r2SCAN + Landauer transport predicts that S at the Σ9 (111)/(-1-15)[1-10] asymmetric tilt grain boundary in fcc Cu (substituting for Cu, 1.0 solute atoms per nm²) (remark: this method missed its lab check on pure metals' clean boundaries; a lower structure may exist; may not be converged) has a specific resistance added to the clean boundary's of 0.13 fΩ m², a specific resistance of 0.273 fΩ m², a mean electron reflection probability (incident from the (111) grain) of 23.0 %, a mean electron reflection probability (incident from the (-1-15) grain) of 23.9 % and a Landauer conductance per area of 0.8596 ×10¹⁵ S/m².

ωB97X-D3(BJ) gives gaseous TeHMe⁺ (doublet, cation of: hydrido(methyl)tellurium) a Hirshfeld charge on the Te atom of 0.74 e, a Hirshfeld charge on the lone H on the central Te of 0.08 e, a Hirshfeld charge on the methyl ligand of 0.18 e, a Hirshfeld spin population on the Te atom of 0.93, a Hirshfeld spin population on the lone H on the central Te of 0.01 and a Hirshfeld spin population on the methyl ligand of 0.06.

r2SCAN on r2SCAN+rVV10 geometries predicts that an N atom (bonded to 3 C and Al) of intact adsorbed AlH3(NMe3) on Ru(0001) with a quarter monolayer of atomic oxygen adsorbed at hcp hollows in a (2×2) arrangement (areal coverage of 0.99 per square nanometer) (remark: at best metastable, as a reacted form is lower) has a Bader charge of N (ground state) of -1.24 e.

rev-vdW-DF2//r2SCAN+rVV10 predicts that the reaction Y(acac)* + F* + Hacac(g) → Y(acac)2* + HF(g) at a top Y atom (originally bonded to 3 O and 3 F) on fluorinated bixbyite Y2O3(111), with 3.1 F per nm² (1.94 nm² cell) (remark: not checked against measurements; a state may be metastable) has a reaction energy of the ligand's uptake of 0.31 eV.

CCSD(T)//ωB97X-D3(BJ) gives gaseous Co(NMe2) (name: (dimethylamido)cobalt) (remark: not checked against measurements) an anion vertical detachment energy of 1.31 eV.

DD-RSH-CAM predicts that a C<sub>O</sub> center in α-Al<sub>2</sub>O<sub>3</sub> (space group R-3c, No. 167) has a distance from the C atom to its nearest neighbour, Al (charge -2) of 1.83 Å and a displacement of the C atom from the lattice site (charge -2) of 0.01 Å.

r2SCAN+rVV10//rev-vdW-DF2 gives OH adsorbed on Mo(110) precovered with 2.3 (Cp) per nm² (1.75 nm² cell) (remark: the same calculation in rev-vdW-DF2 missed its lab check on clean surfaces; the clean surface's cell may differ in width) a change in adsorption energy from the clean surface (positive if weaker) of 0.18 eV.

HSE06 on r2SCAN geometries predicts that an O atom (bonded to 1 In and 3 Zn; 3.43 Å from the defect) at interstitial H (charge -1; as a hydroxyl; nearest metals Zn at 2.5 Å, Zn at 2.6 Å, Zn at 2.7 Å, In at 2.8 Å and Zn at 3.0 Å) in amorphous InZnO_x (In/Zn = 1/1) (remark: such values missed their lab check; a learned potential made the glass; it may ionize in a larger cell; metals trap two of the electrons, and in HSE06 such forms are almost never as stable as charge +1; includes a lasting rearrangement of the glass) has a quadrupole coupling C_Q of ¹⁷O of -1.21 MHz.

HSE06 (partly with r2SCAN force constants) + T-matrix and Boltzmann transport gives Y on Si's site in beta-Si3N4 (space group P63/m) (charge -1, no free-carrier scattering, 1e20 defects/cm³, averaged over directions) (remark: the same calculation in r2SCAN missed its lab check on dopants that give free carriers; the defect's scattering is probably a little low; this method makes the pure crystal's conductivity far too high) a lattice thermal conductivity at 300 K (free paths limited by boundaries to 20 nm) of 15.7 W/(m K), a lattice thermal conductivity at 300 K (free paths limited by boundaries to 100 nm) of 25.8 W/(m K) and a lattice thermal conductivity at 300 K (free paths limited by boundaries to 1000 nm) of 35.9 W/(m K).

DD-RSH-CAM predicts that a Ca<sub>Ge</sub> center in zinc blende GeSi (space group F-43m, No. 216) (remark: not converged with the cell's size; a charge may not be stable) has a zero phonon line (hole capture at charge -2) of 0.55 eV.

r2SCAN+rVV10 predicts that one NH3 molecule in amorphous organosilicate dielectric (SiCOH) containing one -CH3 group per silicon atom (simulated as Si<sub>22</sub>C<sub>22</sub>O<sub>33</sub>H<sub>66</sub>) (at the transition state in the bottleneck of one cell, centered 1.5 Å from the nearest atom of the unperturbed glass, shortest contact H···H 2.00 Å) (remark: the glass is a bond-switching model; one of the path's saddles is unconfirmed, so the barrier may be too low) has a harmonic wavenumber of the guest with the glass held still (highest mode) of 3580 cm-1, a harmonic wavenumber of the guest with the glass held still (2nd highest mode) of 3550 cm-1, a harmonic wavenumber of the guest with the glass held still (3rd highest mode) of 3440 cm-1, a harmonic wavenumber of the guest with the glass held still (4th highest mode) of 1640 cm-1, a harmonic wavenumber of the guest with the glass held still (5th highest mode) of 1630 cm-1 and a harmonic wavenumber of the guest with the glass held still (6th highest mode) of 1110 cm-1.

RPBE ΔSCF on r2SCAN+rVV10 geometries gives an N atom (in C6H19N3Si; bonded to 2 C and Si) of reacted SiH(NMe2)3 (rearranged) on Ir(111), with a quarter layer of O in fcc hollows (2×2) (coverage 0.98 per nm²) (remark: not checked against measurements; other products may be lower; the hole is probably overscreened in this small cell) a core-level N 1s binding-energy shift (relative to N bonded to 2 C and Si in gaseous SiH(NMe2)3, after adding the adsorbate-free surface's work function) of 1.31 eV.

RPBE//rev-vdW-DF2 predicts that the elementary step CCHCHC* + * → CHCHC* + C* on Rh(111) has an activation barrier from the adsorbed reactant of 1.58 eV.

PBE0-D3(BJ)/SMD//B3LYP-D4 with 12 explicit outer waters gives the aqueous half-reaction [Co(C3H4N2)(H2O)5]³⁺ + e⁻ ⇌ [Co(C3H4N2)(H2O)5]²⁺ (ligand, in any protonation state: pyrazole) (remark: the method's mean absolute error on like measurements is 0.19 V) a standard reduction potential vs SHE of 1.90 V.

optB88-vdW//rev-vdW-DF2 predicts that the reaction W((CH3)3CN)2* → W(CH3C(CH2)(CH3)N)((CH3)3CN)* + H* on W(110) (remark: the same calculation in rev-vdW-DF2 missed its lab check) has an activation barrier from the adsorbed reactant of 0.98 eV.

r2SCAN predicts that the 24 Zn atoms in amorphous InGaZnO4 (cooled at 270 K/ps) (defect-free, quenched sample 5) (remark: not checked against measurements; a learned potential made the glass) has a standard deviation over atoms of the initial-state Zn 1s shift of 0.32 eV, a lowest initial-state Zn 1s binding-energy shift (relative to their mean) of -0.79 eV and a highest initial-state Zn 1s binding-energy shift (relative to their mean) of 0.64 eV.

ωB97M-V/C-PCM//B3LYP-D4 predicts that Sc-O bond breaking by H<sub>3</sub>PO<sub>4</sub>(aq) in Sc<sub>2</sub>O<sub>3</sub> modeled as a Sc(OH)<sub>2</sub>(H<sub>2</sub>O)-OSc(OH)<sub>2</sub>(H<sub>2</sub>O) cluster (3 additional explicit water molecules, 1 M etchant, pathway in which the metal first binds the incoming group) (remark: this method missed its lab check; includes the metal's uptake of water; the metal may hold too few waters; forms with a further bridge, which can be much lower, were left out) has a Gibbs energy of the reactant complex relative to the separated reactants (25 °C) of -97.3 kJ/mol, a Gibbs energy of the first transition state relative to the separated reactants (Sc-O forms, 25 °C) of -103.8 kJ/mol, a Gibbs energy of the intermediate relative to the separated reactants (with the bond whole and a new group other than water on the metal, 25 °C) of -170.7 kJ/mol, a Gibbs energy of the second transition state relative to the separated reactants (Sc-O breaks, 25 °C) of -102.5 kJ/mol and a Gibbs energy of the product complex relative to the separated reactants (25 °C) of -109.9 kJ/mol.

r2SCAN ΔSCF gives F<sub>i</sub>-Al<sub>Hf</sub> in monoclinic HfO<sub>2</sub> (space group P2<sub>1</sub>/c, No. 14) (charge -2, on the O site with 3 Hf at 2.04 to 2.14 Å, atom: F with 3 Hf at 2.14 to 2.49 Å, 7 O at 2.37 to 2.75 Å and 1 Al at 2.68 Å, part of the defect) (remark: such values missed their lab check, which had only other elements) a core-level F 1s binding-energy shift (relative to F on O's site at charge +1) of -2.03 eV, an initial-state part of the F 1s shift (relative to F on O's site at charge +1) of -1.90 eV and a final-state (screening) part of the F 1s shift (relative to F on O's site at charge +1) of -0.13 eV.

r2SCAN with half a core hole predicts that an O atom (neighbours Ga at 1.85 Å (which has 4 O), Zn at 1.93 Å (4 O), Zn at 1.99 Å (4 O), Zn at 2.13 Å (4 O)) in a-InGaZnO (In:Ga:Zn = 1:3:6) (sample 4, generated by quenching, no defect introduced, smeared by 1 eV, energy axis anchored to the peak position measured for ZnO) (remark: such values missed their lab check; a learned potential made the glass) has an onset of the O K-edge absorption (where the cross-section reaches 0.25 Mb) of 532.94 eV, a centroid of the O K-edge absorption (over 528 to 548 eV) of 538.97 eV, a peak energy of the O K-edge absorption (1st of 2 peaks) of 535.4 eV and a peak energy of the O K-edge absorption (2nd of 2 peaks) of 538.3 eV.

PBEsol on HSE06 geometries gives C<sub>i</sub>-C<sub>i</sub> in 4H-SiC (4H polytype, charge +1, spin 1/2, about Cs symmetry, nucleus: Si with 4 C at 1.81 to 1.86 Å, 2.68 Å from the atom with the most spin) a net spin on the atom (in its Voronoi cell) of 0.073 electrons.

Experiment gives Zr3In (Pm-3m) a = 4.46 Å (diffraction). RPBE gives Zr3In (space group Pm-3m) a lattice constant a of 4.509 Å.

PBEsol on HSE06 geometries gives the model's 4 Ga atoms bonded to four O in the amorphous In3GaZn2O8 in a stack of amorphous HfO2 on amorphous In3GaZn2O8 (remark: atoms' shifts narrowly missed their lab check; one small model of the interface) a mean initial-state Ga 2p binding-energy shift (relative to the mean line inside the amorphous In3GaZn2O8) of 0.00 eV, a lowest initial-state Ga 2p binding-energy shift (relative to the mean line inside the amorphous In3GaZn2O8) of -0.12 eV and a highest initial-state Ga 2p binding-energy shift (relative to the mean line inside the amorphous In3GaZn2O8) of 0.05 eV.

r2SCAN predicts that an O vacancy in amorphous Ga-Zn oxide (Ga:Zn = 1:2) (156-atom sample no. 4, Fermi level at the conduction band minimum, against ½O2) (remark: a learned potential made the glass; not checked against measurements) has a lowest formation energy plus long-range migration barrier (charge +2) of 4.48 eV.

HSE06 on r2SCAN+rVV10 geometries predicts that ZB AlN containing 8.33% magnesium and 8.33% titanium (cation basis) (stress-free, Al<sub>40</sub>Mg<sub>4</sub>Ti<sub>4</sub>N<sub>48</sub> SQS supercell, one configuration) (remark: not checked against measurements) has an energy relative to the wurtzite phase of 46.9 meV per formula unit.

r2SCAN+rVV10 predicts that one Mn atom on free-standing pristine graphene sheet under 6% biaxial tension (at the saddle point for penetration through the sheet) has a distance from the sheet's mid-plane of 0.71 Å, a Bader charge of Mn of 1.13 e, a Hirshfeld moment of Mn of 2.78 μB, a net spin moment of 3 μB, a shortest Mn-C distance of 1.85 Å and a deformation energy of the sheet of 7.29 eV.

LAK gives Heusler AlVNi<sub>2</sub> (r²SCAN geometry) (remark: the lattice has imaginary phonons at 295 K in one or more functionals) a ballistic conductance per area (across the (001) plane) of 0.640 ×10¹⁵ S/m², a ballistic conductance per area (across the (110) plane) of 0.669 ×10¹⁵ S/m² and a ballistic conductance per area (across the (111) plane) of 0.698 ×10¹⁵ S/m².

optB86b-vdW predicts that a bilayer of α-In2Se3-type In2S3 (fourfold side up) on α-In2Se3-type In2S3 (fourfold side down) in AbBcA AcBbA stacking (stacking sequence read from the bottom up, capital letters denote anions) (remark: not checked against measurements; a layer's own planes slip at some shifts, so it may keep its form only by symmetry; sensitive to the choice of valence shells) has an energy relative to AbBcA BaCcB stacking of 100.79 meV per unit cell and an interlayer spacing between the facing atomic planes of 3.687 Å.

r2SCAN on r2SCAN+rVV10 geometries gives a Cl atom (bonded to Mo) of intact adsorbed MoO2Cl2 on bare Ge(100), with buckled dimers (p(2×2)) (coverage 0.78 per nm²) (remark: less sure, as electrons probably drifted into a level that the hole pulls down) a Bader charge of Cl (with the core hole, counting its charge) of 0.10 e and an adsorbate's gain of Bader electrons with the core hole (which overstates the charge transfer) of 0.50.

transition-state theory with Eckart tunneling on r2SCAN-D4//ωB97X-D3(BJ) gives the exchange reaction TiF<sub>4</sub>(g) + SiH<sub>2</sub>Cl<sub>2</sub>(g) → TiClF<sub>3</sub>(g) + SiH<sub>2</sub>ClF(g) (remark: not checked against measurements) a log10 of the rate constant in cm³ molecule⁻¹ s⁻¹ (100 °C, high-pressure limit) of -22.5, a log10 of the rate constant in cm³ molecule⁻¹ s⁻¹ (200 °C, high-pressure limit) of -20.8, a log10 of the rate constant in cm³ molecule⁻¹ s⁻¹ (300 °C, high-pressure limit) of -19.6 and a log10 of the rate constant in cm³ molecule⁻¹ s⁻¹ (400 °C, high-pressure limit) of -18.8.

RPBE + defect scattering theory predicts that a Mo<sub>Ni</sub> center in AlNi (space group Pm-3m, No. 221) (remark: not checked against measurements) has a residual resistivity in the dilute limit of 13.1 μΩ cm per at.%.

HSE06 predicts that a Cl<sub>S</sub> center in zinc blende ZnS (space group F-43m, No. 216) (most stable configuration of each charge state) (remark: not checked against measurements) has a relaxation volume (charge +1, Fermi level at the valence band top) of 8.8 Å³, a relaxation volume (charge +1, Fermi level at the conduction band bottom) of 18.9 Å³, a slope of the formation energy with tensile biaxial strain in the (001) plane (charge +1, Fermi level at the valence band top) of -34 meV/% and a slope of the formation energy with tensile strain under uniaxial stress along [110] (charge +1, Fermi level at the valence band top) of -17 meV/%.

harmonic transition-state theory on rev-vdW-DF2 gives the reaction SiF2I* → SiFI* + F* on Si-terminated Mo3Si(110) (remark: this method missed its lab check on barriers) a log10 of the forward rate constant in s⁻¹ (200 °C) of 4.3, a log10 of the forward rate constant in s⁻¹ (300 °C) of 5.8, a log10 of the forward rate constant in s⁻¹ (400 °C) of 6.8 and a log10 of the backward rate constant in s⁻¹ (300 °C, per site at unit coverages) of 9.2.